At the vdW-DF level, Pb substituting for Sn (next to 4 Au and 2 Cu) in AuCuSnBi (Pmm2) (25% Pb) shows an electronic DOS in a window of about ±0.4 eV centered on the Fermi energy of 0.428 states/eV per atom.
At the rev-vdW-DF2 level, Tl4SeS3 (Fmm2) shows a ΔH_mix relative to TlSe (I4/mcm) and TlS (I4/mcm) of 3.750 meV atom⁻¹.
According to DFT-PBE, tetragonal SrTiO3 (I4/mcm) has a volume of 12.1 A^3/atom. Experimentally, it has a volume of 11.84 Å³/atom (diffraction).
According to MACE-MPA-0+D3(BJ) (machine-learned potential), GaAl2As2P (Cm) has an E_form of -0.44 eV per atom.
At the WC level, the point defect V(Sn) (q = 0) in Zn2SnGeO6 (R3) (40-site supercell, all Δμ = 0 relative to the elemental phases) (remark: doubtful: it includes the strain energy of another functional's geometry) shows a ΔEf of 9.24 eV.
At the PBE+D4 level, the (11-20) surface of Al2CS (R-3m) (8.0 Å film) shows an E_vac − EF of 4.83 eV.
At the EAM (force field) level, Ni2AuAg (010) (C2/m) (8.3 Å thick film) shows a γ_surf of 1.31 J/m².
At the DFT-PBE level, trirutile MgTa2O6 (001) (4.6 Å thick film) (remark: doubtful: it includes the strain energy of another functional's geometry) shows a γ_surf of 2.51 J/m².
According to HSE06@PBE, the (110) surface of GeSi3 (Cmcm) (6.3 Å film, hydrogen-capped) has a calculated minimum direct band gap of 2.075 eV.
According to DFT-PBE, HfRu (R-3m) has a volume of 17.1 A^3/atom. Measurements on HfRu (Pm-3m) find a volume of 16.77 Å³/atom (diffraction).
According to LAK, the point defect Cr(Si) (q = 0) in Cr3Si (Pm-3n) (32-atom supercell) has an electronic DOS in a window of about ±0.4 eV centered on the Fermi energy of 0.701 states/eV per atom.
At the DFT-PBE level, CoNi2B3 (C2/m) shows a volume of 8.0 A^3/atom.
At the DFT-r2SCAN level, CrB (001) (Cmcm) (8.7 Å thick film) shows an electronic DOS in a window of about ±0.2 eV centered on the Fermi energy of 0.561 states/eV per atom, a spin polarization near EF of 19.18 % and a maximum local spin moment of 1.916 Bohr magnetons.
According to r2SCAN+SOC, a (111)-oriented film of ThTl3 (around 11 Å in thickness) has an E_vac − EF of 3.74 eV.
At the DFT-PBE level, In2Ga2AlP5 (11-20) (R3m) (6.0 Å thick film) shows a VBM depth below vacuum of 5.41 eV.
According to PW91, the (001) surface of ZrPtSi (Pnma) (15.2 Å film) (remark: doubtful: the gap is so narrow that the bands may be crossed or inverted) has a calculated minimum direct band gap of 0.065 eV.
At the DFT-PBEsol level, Bi-I (11-20) (13.6 Å thick film) shows an avg. NN distance rNN of 3.038 Å, a slab thickness between the outermost nuclei of 11.12 Å and a shortest nearest-neighbor distance of 3.036 Å.
According to DFT-PBE, the point defect V(Pb) (q = 0) (next to 1 S and 5 Te) in Pb3STe2 (I4/mmm) (30-site supercell, all Δμ = 0 relative to the elemental phases) (remark: doubtful: it includes the strain energy of another functional's geometry) has a ΔEf of 1.48 eV.
According to PBE+D3(BJ), a 2D slab of Pt3Se5S (R3) (2-layer stack) has a calculated minimum direct band gap of 0.371 eV.
At the MACE-MPA-0 (machine-learned potential) level, Nb2ZrSnO8 (I-42m) shows a highest zone-center phonon frequency of the computed cell of 612.4 1/cm.
At the DFT-PBEsol level, Zn5S4Te (I-4m2) shows a harmonic average of the effective mass of holes over crystal directions of 0.447 m_0.
At the SCAN level, the point defect V(Ba) (q = 0) (site 1 of 3) in Ba5SrO6 (C2/m) (24-atom supercell) shows a total magnetic moment per cell of 2 Bohr magnetons and a maximum local spin moment of 0.257 Bohr magnetons.
At the DFT-r2SCAN level, a 2D slab of Cd4IBr5Cl2 (remark: doubtful) shows a VBM depth below vacuum of 7.17 eV.
According to DFT (LDA), Si2N2O (010) (Cmc2_1) (5.5 Å thick film) has an avg. NN distance rNN of 1.628 Å, a slab thickness between the outermost nuclei of 4.190 Å and a shortest nearest-neighbor distance of 1.605 Å.
At the PBE+D3(BJ) level, VOCl (Pmmn) shows an electronic DOS in a window of about ±0.2 eV centered on the Fermi energy of 0.751 states/eV per atom, a spin polarization near EF of 100 % and a maximum local spin moment of 1.877 Bohr magnetons. Experimentally, VOCl (Pmmn) has an ordered moment of 1.48 μB (orthorhombic, for V, 4 K).
At the PBE+D3(BJ) level, WMoSe2Te2 (Pmn2_1) shows a volume of 22.4 A^3/atom.
At the vdW-DF-C09 level, Ga2Al2P3Cl3 (100) (C2) (20.5 Å thick film) shows an E_vac − E_CBM of 4.26 eV.
According to PET-MAD-S 1.6+D3(BJ) (machine-learned potential), a 2D slab of β-GaSe (P6_3/mmc) (thickness 1 layer) has an E_form of -0.63 eV per atom.
At the TPSS level, a sheet of GaSBr shows an E_vac − E_CBM of 4.77 eV.
According to DFT-HSE06, the point defect N(O) (site 1 of 3) in ScLuAl2O6 (P-3m1) (1 out of 18) has a calculated largest eigenvalue gap in the neighborhood of the Fermi level of 3.571 eV, a calculated HOMO-LUMO gap of 1.319 eV, a total magnetic moment per cell of 1 Bohr magnetons and a maximum local spin moment of 0.523 Bohr magnetons.
According to PET-OMat-S (machine-learned potential), the point defect As(Ga) (q = 0) (site 2 of 2) in In2Ga2AlAs5 (R3m) (40-site supercell, all Δμ = 0 relative to the elemental phases) has a ΔEf of 1.59 eV.
At the PET-OMat-S (machine-learned potential) level, TiTa (Cmmm) shows a volume of 17.7 A^3/atom.